## orthorhombic NiThC2 (space group Amm2, #38)
DFT (r2SCAN) results
atomic volume: 13 Å³/atom

## tetragonal In2Hg7Te10 (space group P-4m2, #115)
DFT-PBE results
atomic volume: 38 Å³/atom

## trigonal Zn2Rh3Ge (space group P-3m1, #164)
DFT (r2SCAN) results
atomic volume: 13 Å³/atom

## rhombohedral RhTmS3 (space group R-3, #148)
DFT (r2SCAN) results
atomic volume: 20 Å³/atom

## rhombohedral Zr3Ca2S8 (space group R-3m, #166)
DFT-PBEsol results
atomic volume: 24 Å³/atom

## rhombohedral PIBr4 (space group R-3m, #166)
r²SCAN+rVV10 results
atomic volume: 39 Å³/atom

## CsCl-type AgLa (space group Pm-3m, #221)
DFT (r2SCAN) results
atomic volume: 28 Å³/atom
expt.: volume 26.58 Å³/atom (diffraction)

## Nd6Cu16Al7 (space group Fm-3m)
DFT (r2SCAN) results
atomic volume: 17 Å³/atom

## trigonal bismuth oxide (space group P-3m1, #164)
r²SCAN+rVV10 results
atomic volume: 15 Å³/atom
expt.: Bi2O3 (P-421c): volume 16.88 Å³/atom (diffraction)

## cubic YLiRb2F6 (space group Fm-3m, #225)
DFT (r2SCAN) results
atomic volume: 16 Å³/atom

## triclinic CrHg2O5 (space group P-1, #2)
r²SCAN+U results
atomic volume: 15 Å³/atom

## orthorhombic AlLiGeO4 (space group Imma, #74)
DFT (r2SCAN) results
atomic volume: 9 Å³/atom
expt.: AlLiGeO4 (R-3): volume 11.98 Å³/atom (diffraction)